When TlFe2S2 (Cmcm) is calculated with r2SCAN (remark: the magnetic order is undecided), the maximum on-site magnetic moment is 2.94 μB and the magnetic polarization J is 0.00 T. When Ac2VTcO6 (R-3) (transition: Curie) is calculated with r2SCAN linear response, the θCW (linear response) is -908 K and the spin-wave bandwidth (linear response) is 244 meV. We ran r2SCAN on Sr2RuTcO6 (P21/c) and found that its magnetic moment per atom is 0.00 Bohr magnetons per atom. When Cu3Zn2V2O10 (P-3m1) is calculated with r2SCAN, the cell volume per atom is 17.4 Å³/atom. We ran r2SCAN+D4 on AsSeS (P21/c) and found that its formation energy is -0.07 eV atom⁻¹. We ran r2SCAN+rVV10 on CaAgUCl6 (P-3) and found that its B0 is 51 GPa. When In4SnS8 (R3m) is calculated with HSE06, the cell volume per atom is 23.7 Å³/atom. When fluorite-type cobalt(II) fluoride is calculated with r2SCAN+rVV10, the cell volume per atom is 10.1 Å³/atom. In the lab, CoF2 (P42/mnm) shows a volume of 11.69 Å³/atom (diffraction). When BaHf2O5 (I4/mcm) is calculated with r2SCAN, the mass density is 8.83 g/cm^3, the decomposition energy (negative if stable) is 239 meV per atom and the E_coh is 7.11 eV atom⁻¹. When MnPdP (P-62m) is calculated with r2SCAN, the cell volume per atom is 14.5 Å³/atom. When LiRuSe2 (Cm) (spin-paired calculation) is calculated with r2SCAN, the formation energy is -0.59 eV atom⁻¹. When Si3H7O2(OH) (P1) is calculated with r2SCAN+D4, the mass density is 1.35 g/cm^3. We ran HSE06 on Sr2OI2 (Ibam) and found that its calculated smallest direct band-gap energy Eg,dir is 4.44 eV. When MgIn2S2 (P-3m1) is calculated with r2SCAN+rVV10, the cell volume per atom is 22.3 Å³/atom. When TlSbO3 (I213) is calculated with G₀W₀@r2SCAN (with r2SCAN's spin-orbit coupling added), the calculated lowest direct G₀W₀ quasiparticle gap including SOC is 4.05 eV and the calculated energy difference between the lowest direct and fundamental quasiparticle gaps (G₀W₀ including spin–orbit coupling) is 0.01 eV. When YFeCoH6 (R3m) is calculated with r2SCAN, the cell volume per atom is 7.9 Å³/atom. When LaGdI6 (R3) is calculated with r2SCAN+rVV10, the magnetic moment per atom is 0.88 Bohr magnetons per atom. When PbAu2F8 (P422) is calculated with HSE06, the calculated smallest direct band-gap energy Eg,dir is 3.92 eV, the mass density is 4.37 g/cm^3 and the decomposition energy (negative if stable) is 26 meV per atom. We ran PBE on Yb2AuSb (Fm-3m) (no spin) and found that its mass density is 10.75 g/cm^3, its E_coh is 3.18 eV atom⁻¹ and its DOS at the Fermi level is 0.22 per eV per atom. We ran PBE on BeUN2 (I-42d) and found that its maximum on-site magnetic moment is 1.55 μB, its magnetic polarization J is 0.53 T, its magnitude of the spin polarisation of the Fermi-level density of states is 100 % and its magnetic energy difference ΔE = E_other − EFM (lowest-energy other order) is 69 meV per magnetic atom. When MgNbO3F (Pc) is calculated with r2SCAN, the formation energy is -3.13 eV atom⁻¹. When ZnCrS2 (I212121) is calculated with r2SCAN+rVV10, the magnetic moment per atom is 1.00 Bohr magnetons per atom. We ran r2SCAN on Sc2FeSi2 (Immm) and found that its maximum on-site magnetic moment is 1.94 μB, its magnetic polarization J is 0.00 T, its magnitude of the spin polarisation of the Fermi-level density of states is 0.0 % and its magnetic energy difference ΔE = E_other − EFM (lowest-energy other order) is -73 meV per magnetic atom. We ran r2SCAN+rVV10 on Cs3RuO4 (Imm2) and found that its mass density is 4.92 g/cm^3, its decomposition energy (negative if stable) is 48 meV per atom and its E_coh is 4.00 eV atom⁻¹.